How well do first-principles methods describe MnTe (P63/mmc)?

Density
- calculated, PBEsol: 7.053 g/cm³
- measured: 6 g/cm³ (hexagonal, 298 K)

Volume
- calculated, MACE-MPA-0 (machine-learned potential): 23.92 Å³/atom
- calculated, PBEsol: 21.49 Å³/atom
- calculated, r²SCAN: 24.48 Å³/atom
- calculated, LDA: 21.51 Å³/atom
- measured: 25.25 Å³/atom (diffraction)

Lattice constant c
- calculated, PBEsol: 6.239 Å
- measured: 6.672 Å (α, NiAs type, 175 K)
- measured: 6.709 Å (NiAs type (B8), X-ray diffraction)
- measured: 6.712 Å (NiAs type)
- measured: 6.7 Å (NiAs type, composition may deviate from nominal)